Computed values

When an atomically thin sheet of InSbSe3 is calculated with HSE06@PBE, the calculated band gap is 1.16 eV.
When Pb2SnNb3O9 [P-3m1] is calculated with SevenNet-0 (machine-learned potential) (remark: without LO-TO splitting), the top optical phonon is 618 cm-1.
When unstrained Na2MgSn (P63/mmc) is measured, the volume is 27.85 Å³/atom (293 K, diffraction). When Na2MgSn [P63/mmc] (+1% uniaxial strain parallel to [0001]) is calculated with GGA-PBEsol, the volume is 27.4 Å³/atom.
When CsPbI2Br perovskite [P4/mmm] is calculated with WC (remark: doubtful: it includes the strain energy of another functional's geometry), the energy relative to the Pmmm structure is -12.58 meV/atom.
When wurtzite AlN ((0001)-plane biaxial strain: -0.75%) is calculated with GGA-PBEsol, the energy relative to the unstrained cell is 1.684 meV/atom and the mean in-plane stress, positive in tension is -3.485 GPa.
We ran GGA-PBEsol on ordered Sn0.25Ge0.125Si0.625 [Cm] (+2.4% strain along [001], no Poisson relaxation) and found that its energy relative to the unstrained cell is 4.695 meV/atom and its uniaxial stress, positive in tension is 2.742 GPa.
We ran GGA-PBEsol on B2 ZrRu [Pm-3m] and found that its bulk modulus is 200 GPa.
We ran GGA-PBE on an atomically thin sheet of ordered Sn0.5Ge0.5S2 and found that its mean distance to the nearest neighbour is 2.474 Å, its height between the outermost atoms is 2.910 Å, its lattice constant a is 3.569 Å, its lattice constant b is 6.198 Å and its mean distance from the S site to its 3 nearest neighbours is 2.516 Å.
We ran MACE-MPA-0 (machine-learned potential) on BaCaHf2O6 [Pmm2] and found that its lowest optical phonon at the zone centre (negative if imaginary) is 71.62 cm⁻¹.
We ran GGA-PBEsol on Sb2TiAlO6 [Pmm2] and found that its density is 5.681 g/cm³, its mean distance to the nearest neighbour is 1.909 Å, its lattice constant a is 3.677 Å, its lattice constant b is 7.351 Å, its lattice constant c is 4.481 Å and its mean distance from the Al site to its 5 nearest neighbours is 1.874 Å.
When Nb2ZrGeO8 [Pmm2] is calculated with PET-OMat-S (machine-learned potential), the volume is 11.2 Å³/atom.
We ran PET-OMAD-S (machine-learned potential) on ordered In0.5Ga0.5N [P-4m2] ((001)-plane biaxial strain: +0.5%) and found that its volume is 13.4 Å³/atom.
We ran SevenNet-l3i5 (machine-learned potential) on NaRu3Si2 [P6/mmm] and found that its volume is 16.3 Å³/atom.
We ran GGA-PBE on Cd2Mg2S3Te [P3m1] and found that its mean electron mass is 0.14 m_e.
We ran DFT-LDA on BaCu2O2 [I41/amd] and found that its calculated smallest direct gap is 1.410 eV.
When alpha-BiFeO3 ((0001)-plane biaxial strain: +1.5%) is calculated with r2SCAN meta-GGA, the mean electron mass is 3.20 m_e.
We ran GGA-PBE on thiospinel FeCr2S4 and found that its calculated band gap is 0.00 eV.
We ran GGA-PBEsol on InGaAl2O6 [R3] and found that its lattice constant a is 5.008 Å, its lattice constant c is 13.56 Å, its density is 5.657 g/cm³, its mean distance to the nearest neighbour is 1.913 Å, its shortest distance from O to its first shell of neighbours is 1.868 Å and its longest distance from O to its first shell of neighbours is 2.132 Å.
When orthorhombic LaScO3 [Pnma] (+3% uniaxial strain along [100]) is calculated with r2SCAN meta-GGA, the energy relative to the unstrained cell is 7.024 meV/atom and the uniaxial stress, positive in tension is 5.637 GPa.
When ordered Ge0.25Si0.75 [Pmn21] ((001)-plane biaxial strain: -1.5%) is calculated with GGA-PBEsol, the hole mass (harmonic mean over directions) is 0.186 m_e, the energy relative to the unstrained cell is 4.869 meV/atom and the mean in-plane stress, positive in tension is -2.526 GPa.
We ran DFT-LDA on BaSrZr2O6 [Amm2] and found that its calculated smallest direct gap is 3.426 eV.
We ran vdW-DF on Ba2HfZrO6 [P4/mmm] (at 6 GPa) (remark: doubtful) and found that its hole mass (harmonic mean over directions) is 1.191 m_e.
We ran PET-MAD-S 1.6 (machine-learned potential) on ordered Si0.5Ge0.5 [Pmna] ((001)-plane biaxial strain: -2%) and found that its volume is 20.9 Å³/atom.
When Er2MnGa10 [I4/mmm] is calculated with GGA-PBE, the energy of formation is -0.26 eV/atom.